When ordered Zr₀.₅Ti₀.₅ (space group P-6m2) ((1+1) SL) is calculated with optPBE-vdW, the volume is 20.5 Å^3/atom.
We ran DFT-LDA on CoPt3 (space group C2/m) (+3.6% biaxial strain in the (001) plane) and found that its computed band gap is 0.00 eV.
We ran HSE06 hybrid DFT on LiF (lithium fluoride) (space group P6₃/mmc) and found that its computed band gap is 9.88 eV. In experiments on LiF (Fm-3m), the band gap is 13.7 eV (single crystal, direct).
When HfCo₃B (space group Pm-3m) is calculated with GGA-PBEsol (remark: without LO-TO splitting), the highest optical phonon frequency at Γ is 701 1/cm.
When MnGa (space group P2₁3) (at 5 GPa) is calculated with DFT-LDA, the magnetic moment per atom is 1.11 μB/atom.
When Nb₂V₃Fe (space group R-3m) is calculated with GGA-PBEsol, the bulk modulus is 217 GPa.
When cubic perovskite potassium tantalate (+1% uniaxial strain parallel to [110]) is calculated with PET-OMat-S (machine-learned potential), the volume is 13.1 Å^3/atom. In the lab, unstrained KTaO3 (Pm-3m) shows a volume of 12.69 Å³/atom (298 K, diffraction).
When BaBi₂O₆ (space group P-31m) is calculated with PET-OMAD-S (machine-learned potential), the min. optical phonon freq. at Γ (imag. as negative) is 76.72 1/cm.
When SnSi₅ (space group P3m1) (-1.5% isotropic strain within the (0001) plane) is calculated with MACE-MPA-0 (machine-learned potential), the strain energy Es is 4.877 meV/atom and the average of the two in-plane principal stresses (tension taken as positive) is -2.303 GPa.
We ran GGA-PBEsol on Ag₂HgSiSe₃Te (space group Cm) ((001) plane strained biaxially by +1.5%, remaining dimensions unchanged) and found that its density of electronic states g(E) within roughly 0.2 eV on either side of the Fermi level is 0.074 states/eV per atom, its strain energy Es is 3.721 meV/atom and its average of the two in-plane principal stresses (tension taken as positive) is 1.478 GPa.
When Cd₂Hg₃ZnS₆ (space group Cm) is calculated with r2SCAN+D4, the computed band gap is 0.68 eV.
When Ca₂IrPt₃ (space group R-3m) is calculated with GGA-PBEsol, the bulk modulus is 161 GPa.
We ran HSE03 on TaTiZn₄ (space group Pmmm) and found that its density of electronic states g(E) within roughly 0.2 eV on either side of the Fermi level is 0.399 states/eV per atom.
When MgZn3Te4 (space group P-43m) (+3% biaxial strain in the (110) plane) is calculated with HSE06 hybrid DFT, the computed band gap is 1.93 eV. Measurements on unstrained MgZn3Te4 (alloy, F-43m) find a band gap of 2.4 eV (UV-vis-NIR transmittance).
When HfRhPt (space group P6₃/mmc) is calculated with PET-MAD-S 1.6 (machine-learned potential), the shear modulus (VRH average) is 56.49 GPa, the VRH-averaged elastic modulus E is 154.8 GPa, the single-crystal elastic constant C11 is 303.4 GPa, the single-crystal elastic constant C12 is 167.3 GPa, the single-crystal elastic constant C13 is 124.7 GPa and the single-crystal elastic constant C33 is 345.7 GPa.
We ran optB88-vdW on BaAgGa3 (space group I4mm) (remark: without LO-TO splitting) and found that its highest optical phonon frequency at Γ is 173 1/cm.